Calculations on Cs2AuCuO2 [C2/m] with MACE-MPA-0 (machine-learned potential) yield a mean atomic volume of 29.1 Å^3/atom.
With MACE-MPA-0+D3(BJ) (machine-learned potential), we obtain for Ga1 La1 Te3 [P3m1, #156] (remark: doubtful: it relaxed to a cell whose proportions differ from the given one's by over 8%) a mean atomic volume of 34.1 Å^3/atom.
Calculations on Cd3 Mg1 Te6 Zn2 [P3m1, #156] ((0001) biaxial strain, ε = +1%) with GGA-PBEsol yield a mean atomic volume of 32.4 Å^3/atom.
Calculations on Mo1 N2 Ru1 [R-3m, #166] with GGA-PBEsol yield a mean atomic volume of 9.6 Å^3/atom.
With r2SCAN+SOC, we obtain for rock-salt GeS [Fm-3m] a mean atomic volume of 19.6 Å^3/atom. In experiments on GeS (Pnma), the volume is 20.54 Å³/atom (diffraction).
Calculations on Ge1 Mg1 O2 [P4/nmm, #129] with rev-vdW-DF2 yield a mean atomic volume of 13.5 Å^3/atom.
Calculations on TaW7 [Cmmm] with GFN1-xTB (tight binding) yield a mean atomic volume of 17.0 Å^3/atom.
Calculations on As1 Ca2 O6 V1 [I4/m, #87] with PET-OMat-S (machine-learned potential) yield a mean atomic volume of 11.2 Å^3/atom.
Calculations on Ag1 Au1 Cl3 Cs1 [Ama2, #40] ((001) biaxial strain, ε = +1.2%) with GGA-PBE yield a mean atomic volume of 35.7 Å^3/atom.
Calculations on SrCrBO4 [Ccc2] with PBE+U yield a mean atomic volume of 15.8 Å^3/atom.
Calculations on Ni1 P2 Se6 Sn1 [C2, #5] with rev-vdW-DF2 yield a mean atomic volume of 24.2 Å^3/atom.
Calculations on Ge1 O6 Si2 [C222, #21] (-2% axial strain in the [001] direction) with GGA-PBE yield a mean atomic volume of 15.1 Å^3/atom.
Calculations on Fe3 Na4 O6 [C2/m, #12] with PBE+U yield a mean atomic volume of 14.7 Å^3/atom.
Calculations on S5 Ta1 V1 [I4mm, #107] with MACE-MPA-0 (machine-learned potential) yield a mean atomic volume of 32.5 Å^3/atom.
Calculations on CsCl-type RhAl with GGA-PBE yield a mean atomic volume of 13.6 Å^3/atom.
Calculations on ordered MoS₁.₅Se₀.₅ [Pmm2, #25] ((010) biaxial strain, ε = +2.4%) with PBE+D3(BJ) yield a mean atomic volume of 18.6 Å^3/atom.
Calculations on Pb1 Ru4 Si1 [P-6m2, #187] with GGA-PBE yield a mean atomic volume of 15.4 Å^3/atom.
Calculations on Al1 N6 Sc4 Y1 [Cm, #8] with GGA-PBEsol yield a mean atomic volume of 11.3 Å^3/atom.
With GGA-PBE, we obtain for Al2 Lu1 O6 Sc1 [P2₁/c, #14] a mean atomic volume of 11.3 Å^3/atom.
With GGA-PBEsol, we obtain for ordered Sn₀.₂₅Ge₀.₇₅S₀.₂₅Se₀.₅Te₀.₂₅ [Pmm2, #25] a mean atomic volume of 23.7 Å^3/atom.
Calculations on Bi1 O6 Sr2 Ta1 [R-3, #148] with PET-OMAD-S+D3(BJ) (machine-learned potential) yield a mean atomic volume of 14.3 Å^3/atom.
With MACE-MPA-0 (machine-learned potential), we obtain for ordered GaP₀.₅As₀.₅ [Cm, #8] ((100) biaxial strain, ε = -1%) a mean atomic volume of 21.9 Å^3/atom.
Calculations on ordered Sn₀.₄Si₀.₆C [P3m1, #156] with PET-OMat-S (machine-learned potential) yield a mean atomic volume of 12.8 Å^3/atom.
Calculations on ordered Hg₀.₅Zn₀.₅S [P6₃mc, #186] (under 3 GPa pressure) with PET-MAD-S 1.6 (machine-learned potential) yield a mean atomic volume of 21.7 Å^3/atom.
With MACE-MPA-0 (machine-learned potential), we obtain for LuNbO4 [P-4m2] (at 12 GPa) a mean atomic volume of 10.7 Å^3/atom.
Calculations on N3 Nb1 Ti1 V1 [P3m1, #156] ((11-20) biaxial strain, ε = -0.8%) with CHGNet 0.3.0 (machine-learned potential) yield a mean atomic volume of 9.8 Å^3/atom.
With SevenNet-l3i5 (machine-learned potential), we obtain for ordered NiSi₀.₂₅Ge₀.₇₅ [Pm, #6] ((010) biaxial strain, ε = -1.5%) a mean atomic volume of 13.1 Å^3/atom.
Calculations on gamma-TiAl [P4/mmm] (at 9 GPa) with EAM (force field) yield a mean atomic volume of 15.8 Å^3/atom.
Calculations on B2 ScPt [Pm-3m, #221] with GGA-PBE yield a mean atomic volume of 18.0 Å^3/atom. Experiment gives it a volume of 17.48 Å³/atom (diffraction).
With r2SCAN meta-GGA, we obtain for ordered Sn₀.₂₅Ge₀.₂₅Si₀.₅O₂ [P1, #1] ((001) biaxial strain, ε = -3%) a mean atomic volume of 15.9 Å^3/atom.
Calculations on S3 Zn1 [P-4m2, #115] with PET-OMat-S (machine-learned potential) yield a mean atomic volume of 18.6 Å^3/atom.
Calculations on ordered Hf₀.₅Ti₀.₅Ge [Cmmm, #65] ((100) biaxial strain, ε = +0.75%) with PET-MAD-S 1.6 (machine-learned potential) yield a mean atomic volume of 17.3 Å^3/atom.